1. TaSiC2 (space group P63mc), (11-20) surface, 6.4 Å film: PBE work function 3.68 eV
2. (001) tetragonal Zr₂Ag surface (space group I4/mmm), film thickness 18.2 Å: PBEsol work function 3.84 eV
3. Zr3CN, (0001) film, about 10 Å thick, with O for the outermost C: PBE work function 4.12 eV
4. (010) orthorhombic NbTi₂N₃ surface (space group Immm), film thickness 4.3 Å: PBE work function 2.80 eV
5. (110) CsCl-type AlNi surface, film thickness 16.2 Å: r²SCAN work function 4.85 eV; vs experimental value: work function 4.81 eV (CsCl structure (B2), (110) face, photoemission low-energy cutoff)
6. (11-20) hexagonal ZnCd surface (space group P-6m2), film thickness 7.3 Å: revPBE work function 3.58 eV
7. (100) TiAl3-type Ga₃Nb surface, film thickness 5.7 Å: WC work function 4.29 eV
8. (110) rock salt ZrC surface (space group Fm-3m), film thickness 8.3 Å: PW91 work function 3.50 eV; vs experimental value: ZrC (Fm-3m): work function 3.5 eV
9. (010) orthorhombic MoW₂Si₆ surface (space group Fmmm), film thickness 15.7 Å: r²SCAN work function 4.63 eV
10. (010) monoclinic Ge₂Sb₂Te₅ surface (space group Cm), film thickness 9.0 Å: r²SCAN (remark: doubtful) work function 4.67 eV; vs experimental value: Ge2Sb2Te5 (metastable rock salt, Fm-3m): work function 5.1 eV (film, (111) face, laser photoemission)
11. In₄TeSeS₂, V_In⁰ (next to 1 In, 1 S and 2 Te) in a sheet, simulation box of 32 atoms: PBE+D3(BJ) (remark: doubtful) work function 5.35 eV
12. CaSrPBr, (110) thin film, ≈9-Å-thick layer with the outermost Ca substituted by Zn, indices in the ordered crystal's lattice basis: HSE06 (remark: doubtful: this k-mesh is coarse for a metal) work function 4.32 eV
13. (100) monoclinic Cu₃Ni₂ surface (space group C2/m), film thickness 3.6 Å: r2SCAN+rVV10 work function 4.73 eV
14. (0001) hcp Al surface (space group P6₃/mmc), film thickness 7.0 Å: PBE work function 3.94 eV; vs experimental value: Al (phase not stated): work function 4.28 eV (polycrystal or average over low-index faces)
15. orthorhombic WTe₂, two-dimensional crystal, 2 monolayers: PBE+D3(BJ) work function 4.36 eV; vs experimental value: WTe2 (Pmn21): work function 4.9 eV ((001) face, laser ARPES)
16. CuNiTe2, (10-10) film, about 7 Å thick, with S for the outermost Te: PBEsol work function 5.29 eV
17. (100) tetragonal NiPdGe surface (space group P4/nmm), film thickness 9.0 Å: PBEsol work function 4.74 eV
18. TiMoSi4 (space group F222), (110) surface, 6.1 Å film: PBEsol work function 4.13 eV
19. rhombohedral BiAuAsCl (space group R3m), two-dimensional crystal, 3 monolayers: vdW-DF-C09 (remark: doubtful) work function 5.13 eV
20. (100) tetragonal In₂BaSiGe surface (space group I4mm), film thickness 4.6 Å: r²SCAN work function 3.67 eV
21. FeNi, (001) thin film, ~9 Å thick ({10-10} of the parent hexagonal lattice): PBEsol work function 4.65 eV
22. Cu₂ThGe₂, (100) thin film, ≈8-Å-thick layer with the outermost Cu substituted by Ni, indices in the ordered crystal's lattice basis: PBEsol work function 4.09 eV
23. (001) monoclinic AlMn₂Sb surface (space group P2₁), film thickness 14.8 Å: revPBE work function 3.82 eV
24. (110) orthorhombic TaTiGe₂Si₂ surface (space group F222), film thickness 8.5 Å: PBEsol work function 4.26 eV
25. (10-10) hexagonal RbC₈ surface (space group P6/mmm), film thickness 8.6 Å: PBE work function 2.93 eV
26. (110) orthorhombic NiPtFe₂ surface (space group Pmmm), film thickness 4.2 Å: PBEsol work function 4.99 eV
27. (110) tetragonal MnCoFe₂ surface (space group P4/mmm), film thickness 7.8 Å: r²SCAN (remark: doubtful) work function 4.84 eV
28. (001) cubic YB₁₂ surface (space group Fm-3m), film thickness 3.7 Å: r²SCAN work function 5.98 eV; vs experimental value: YB12 (Fm-3m): work function 4.59 eV (298 K)
29. (001) orthorhombic NbTa₂C₃ surface (space group Immm), film thickness 4.8 Å: LDA work function 4.55 eV
30. (0001) hexagonal IrCo₃ surface (space group P6₃/mmc), film thickness 8.2 Å: r2SCAN+rVV10 work function 5.17 eV
31. (11-20) rhombohedral AgCoAs₄ surface (space group R-3m), film thickness 8.4 Å: PBE work function 4.62 eV
32. Bi2Pd (space group I4/mmm), sheet, 1 layer: PBE+D3(BJ) work function 3.62 eV